Computed values

Formula  Symmetry  Case  Method  a-axis lattice constant [angstrom]  Lattice parameter c [angstrom]  Density ρ [g/cm³]  Average distance from each atom to its closest neighbor [angstrom]  min. Ni–1NN distance [angstrom]  Maximum first-shell bond length around nickel [angstrom]  experimental value
NiSi3P4  I-42m  +3% uniaxial strain along [110]  LDA  5.214  10.17  3.208  2.185  2.136  2.142  unstrained NiSi3P4 (I-42m): a = 5.16, c = 10.35 Å (diffraction)